DFT (PBEsol) run on InNbO3 (space group R3m, rhombohedral) (remark: without LO-TO splitting) finished: maximum zone-center phonon frequency (no LO-TO splitting) = 564 1/cm
DFT (PBEsol) run on ordered MgS0.5Se0.5 (space group I-42d, tetragonal) (remark: without LO-TO splitting) finished: maximum zone-center phonon frequency (no LO-TO splitting) = 333 1/cm
DFT (PBEsol) run on NbCr2C2N (space group Amm2, orthorhombic), on the lattice of NbW2C2N (remark: without LO-TO splitting) finished: maximum zone-center phonon frequency (no LO-TO splitting) = 556 1/cm
r2SCAN+D3(BJ)-ATM run on anticotunnite Li2O, +2.4% biaxial strain in the (001) plane, other dimensions held (remark: without LO-TO splitting) finished: maximum zone-center phonon frequency (no LO-TO splitting) = 676 1/cm; vs experiment: unstrained Li2O (antifluorite, Fm-3m): highest zone-centre phonon = 520 cm⁻¹ (powder, Raman spectroscopy)
r2SCAN+D3(BJ)-ATM run on YGaF6 (space group Fm-3m) (remark: without LO-TO splitting) finished: maximum zone-center phonon frequency (no LO-TO splitting) = 658 1/cm
HISS run on 1T-PdSe2 (space group P-3m1, trigonal) (remark: without LO-TO splitting) finished: maximum zone-center phonon frequency (no LO-TO splitting) = 266 1/cm; vs experiment: PdSe2 (orthorhombic puckered pentagonal layered, Pbca): highest zone-centre phonon = 271.5 cm⁻¹ (300 K, Raman)
PET-OMat-S (machine-learned potential) run on Mg2TaCu (space group I4/mmm) (remark: without LO-TO splitting) finished: maximum zone-center phonon frequency (no LO-TO splitting) = 294 1/cm
DFT (r2SCAN) run on Al3Ni2 (space group Immm, orthorhombic), +1% biaxial strain in the (100) plane (remark: without LO-TO splitting) finished: maximum zone-center phonon frequency (no LO-TO splitting) = 360 1/cm
DFT (PBEsol) run on ordered K0.75Rb0.25Br (space group Cmmm, orthorhombic) (remark: without LO-TO splitting) finished: maximum zone-center phonon frequency (no LO-TO splitting) = 134 1/cm
HISS run on Rh2Pt (space group Immm, orthorhombic) (remark: without LO-TO splitting) finished: maximum zone-center phonon frequency (no LO-TO splitting) = 187 1/cm
hybrid DFT (HSE06) run on Fe3GaAl2 (space group P4/mmm, tetragonal) (remark: doubtful: it relaxed to a cell whose proportions differ from the given one's by over 8%; without LO-TO splitting) finished: maximum zone-center phonon frequency (no LO-TO splitting) = 325 1/cm
DFT (LDA) run on ScGe2 (space group Cmcm), +2.4% uniaxial strain along [001] (remark: without LO-TO splitting) finished: maximum zone-center phonon frequency (no LO-TO splitting) = 277 1/cm
PET-OMat-S (machine-learned potential) run on AuPbSb (space group F-43m, cubic) (remark: without LO-TO splitting) finished: maximum zone-center phonon frequency (no LO-TO splitting) = 79 1/cm
HISS run on Nb5Fe (space group Cmmm, orthorhombic) (remark: without LO-TO splitting) finished: maximum zone-center phonon frequency (no LO-TO splitting) = 261 1/cm
MACE-MPA-0+D3(BJ) (machine-learned potential) run on CsBaGaCl6 (space group P312, trigonal) (remark: without LO-TO splitting) finished: maximum zone-center phonon frequency (no LO-TO splitting) = 267 1/cm
DFT (r2SCAN) run on Ni4N (space group Pm-3m), -2.4% biaxial strain in the (001) plane (remark: doubtful; without LO-TO splitting) finished: maximum zone-center phonon frequency (no LO-TO splitting) = 693 1/cm
DFT (r2SCAN) run on K2GaScO4 (space group P2/m) (remark: without LO-TO splitting) finished: maximum zone-center phonon frequency (no LO-TO splitting) = 569 1/cm
r2SCAN+rVV10 run on HfSn4S10 (space group C2/m, monoclinic) (remark: without LO-TO splitting) finished: maximum zone-center phonon frequency (no LO-TO splitting) = 341 1/cm
hybrid DFT (HSE06) run on InAl4Sb5 (space group Cm) (remark: without LO-TO splitting) finished: maximum zone-center phonon frequency (no LO-TO splitting) = 323 1/cm
DFT (PBEsol) run on Co4ZrTaSi4 (space group Cmmm, orthorhombic), +1.6% biaxial strain in the (001) plane, other dimensions held (remark: without LO-TO splitting) finished: maximum zone-center phonon frequency (no LO-TO splitting) = 517 1/cm
MACE-MPA-0 (machine-learned potential) run on MgHg5S2Te4 (space group P3m1) (remark: without LO-TO splitting) finished: maximum zone-center phonon frequency (no LO-TO splitting) = 255 1/cm
PET-OMat-S (machine-learned potential) run on ZnY3N (space group Pmmm) (remark: without LO-TO splitting) finished: maximum zone-center phonon frequency (no LO-TO splitting) = 414 1/cm
rVV10 run on SiCl3 (space group R-3, rhombohedral), at 4 GPa (remark: without LO-TO splitting) finished: maximum zone-center phonon frequency (no LO-TO splitting) = 620 1/cm
DFT (PBEsol) run on CaSn2Se3 (space group P-3m1, trigonal) (remark: without LO-TO splitting) finished: maximum zone-center phonon frequency (no LO-TO splitting) = 207 1/cm